When CaNi2Si2 (I4/mmm) (lattice parameters set to LaNi2Si2 values) is calculated with PBEsol, the 300 K lattice-scattering resistivity in the basal plane is 17.53 μΩ cm, the phonon-limited resistivity along the c axis at 300 K is 14.55 μΩ cm, the electron-phonon mass enhancement parameter λ is 0.403 and the electronic MFP λ_e (T = 300 K) is 6.477 nm. When HfMoN2 (P-6m2) is calculated with PBEsol (remark: doubtful), the 300 K lattice-scattering resistivity in the basal plane is 123.3 μΩ cm, the phonon-limited resistivity along the c axis at 300 K is 155.1 μΩ cm, the electron-phonon mass enhancement parameter λ is 2.108 and the electronic MFP λ_e (T = 300 K) is 0.931 nm. We ran PBEsol on beta-LiAl (Fd-3m) (-2% biaxial strain in the (001) plane) and found that its 300 K lattice-scattering resistivity in the basal plane is 32.02 μΩ cm, its phonon-limited resistivity along the c axis at 300 K is 27.74 μΩ cm, its electron-phonon mass enhancement parameter λ is 0.272 and its electronic MFP λ_e (T = 300 K) is 12.49 nm. When unstrained LiAl (NaTl type, Fd-3m) is measured, the resistivity is 10 μΩ cm (approximate value). When Li5Zn2 (R-3m) (lattice parameters set to Li5Sn2 values) is calculated with PBEsol, the 300 K lattice-scattering resistivity in the basal plane is 29.73 μΩ cm, the phonon-limited resistivity along the c axis at 300 K is 22.88 μΩ cm, the electron-phonon mass enhancement parameter λ is 0.881 and the electronic MFP λ_e (T = 300 K) is 4.150 nm. When Li2F (P-3m1) is calculated with r2SCAN, the 300 K lattice-scattering resistivity in the basal plane is 5.261 μΩ cm and the electronic MFP λ_e (T = 300 K) is 26.82 nm. When NaTl-type LiGa (-1% biaxial strain parallel to (001)) is calculated with PBEsol (remark: doubtful), the 300 K lattice-scattering resistivity in the basal plane is 36.75 μΩ cm, the phonon-limited resistivity along the c axis at 300 K is 33.67 μΩ cm, the electron-phonon mass enhancement parameter λ is 0.288 and the electronic MFP λ_e (T = 300 K) is 19.86 nm. We ran PBEsol on ScAuGe (P63mc) (remark: doubtful) and found that its 300 K lattice-scattering resistivity in the basal plane is 41.87 μΩ cm, its phonon-limited resistivity along the c axis at 300 K is 121.5 μΩ cm, its electron-phonon mass enhancement parameter λ is 0.282 and its electronic MFP λ_e (T = 300 K) is 48.12 nm. When ScAuGe (P63mc) is measured, the resistivity is 60 μΩ cm (polycrystal, 300 K). We ran r2SCAN on TaIr2Al (P4/mmm) (remark: doubtful) and found that its 300 K lattice-scattering resistivity in the basal plane is 8.781 μΩ cm.